Simulation summary

| formula | symmetry | system | method | remark | result | expt. |
|---|---|---|---|---|---|---|
| CuTaMoO₆ (copper tantalum molybdenum oxide) | P2₁ | - | r2SCAN meta-GGA | - | net magnetic moment μ 0.00 Bohr magnetons per atom | - |
| NiAs-type magnesium selenide | - | temperature: 300 | r2SCAN meta-GGA | - | c-axis lattice thermal conductivity at 300 K from the Boltzmann transport equation with r2SCAN 6.12 W m⁻¹ K⁻¹; relative increase in r²SCAN κ_lat at T = 300 K on removing phonon-isotope scattering 3.4 % | - |
| α-quartz SiO2 | P3221 | - | r2SCAN meta-GGA | - | formation energy -3.02 eV per atom | formation enthalpy -910.9 kJ/mol (298 K, Kubaschewski thermochemical tables) |
| InRhO₃ (indium rhodium oxide) | R-3 | - | r2SCAN meta-GGA | - | calculated density 7.55 g/cm^3; ΔE vs. competing phases 62 meV/atom; cohesive energy (E_coh) 4.58 eV per atom | - |
| NO₃Sc₄ | Pm-3m | - | r2SCAN meta-GGA | - | calculated density 4.55 g/cm^3; ΔE vs. competing phases 46 meV/atom; cohesive energy (E_coh) 6.62 eV per atom; density of states at the Fermi level 0.33 per eV per atom | - |
| Be₄S₃Se | P-43m | - | r²SCAN+rVV10 | - | mean atomic volume 15.0 Å3/atom | - |
| cubic stannous tungstate | - | (211) facet | r2SCAN meta-GGA | - | surface energy σ 0.30 J m-2 | - |
| Hf2Se | P-3m1 | - | HSE06 with spin-orbit coupling | - | bandgap calculated using HSE06 with SOC 0.00 eV; signed inversion gap at the HSE06 level (positive if normal, negative if inverted) -1.54 eV; topological energy gap from the HSE06 hybrid functional 0.00 eV | - |
| Ni₃CdZn₂Al₁₂ intermetallic | P4/mmm | spin-orbit: if heavy | r2SCAN meta-GGA | - | phonon-limited resistivity at 300 K along the most conductive direction (r2SCAN, with any spin-orbit correction) 6.05 μΩ cm; r2SCAN electrical resistivity anisotropy ratio (max/min, including any SOC correction) 2.56; Ziman resistivity ρe-ph at T = 77 K (r²SCAN plus SOC correction, if any) 0.80 μΩ cm; r2SCAN phonon-limited temperature coefficient of resistivity α at 300 K with any correction for spin-orbit coupling 0.396 % per K; Drude momentum relaxation time of electrons at 300 K in r2SCAN, with any spin-orbit coupling correction included 17.1 fs; bare plasma frequency from the r2SCAN functional, after any correction for spin-orbit effects 6.13 eV | - |
| Pt₄Se₃Te | P3m1 | - | vdW-DF3-opt2 | - | formation energy -0.25 eV per atom | - |
| KNaLiAs | P-3m1 | - | HSE06 hybrid DFT | - | κL along a at 300 K (HSE06, BTE) 1.85 W m⁻¹ K⁻¹; phononic thermal conductivity κph parallel to the crystallographic b axis at 300 K from the BTE at the HSE06 level 1.85 W m⁻¹ K⁻¹; phonon thermal conductivity along c at 300 K from Boltzmann transport calculations with the HSE06 hybrid functional 1.30 W m⁻¹ K⁻¹; thermal-conductivity-weighted median phonon mean free path at 300 K from HSE06 BTE calculations 9.4 nm; directionally averaged lattice thermal conductivity κL of the isotopically pure crystal at 300 K from the HSE06 phonon BTE 1.68 W m⁻¹ K⁻¹; 4ph share of the total scattering rate of heat-carrying phonons at 300 K (HSE06 phonon BTE) 11.8 % | - |
| V₂BeSi₃ (vanadium beryllium silicide) | C222₁ | (011) facet | r2SCAN meta-GGA | - | E_vac − EF 4.88 eV | - |
| ZnTaNbO₆ (zinc tantalum niobium oxide) | Pbcn | - | HSE06 hybrid DFT | - | clamped-ion dielectric permittivity ε(∞) 4.85; lowest Γ-point optical vibrational wavenumber 13 cm⁻¹; highest phonon frequency at Γ with the non-analytical term correction 911 cm⁻¹ | - |
| Ag3InO6 | C2/m | - | r2SCAN meta-GGA | - | net magnetic moment μ 0.00 Bohr magnetons per atom | - |
| Cs₂O₃SW | P-3 | (10-10) facet | r2SCAN meta-GGA | perhaps lowered by a distortion | surface energy σ 0.13 J m-2 | - |
| chalcopyrite GeMgSb₂ | - | (001) facet | r2SCAN meta-GGA | may be polar | surface energy σ 0.58 J m-2 | - |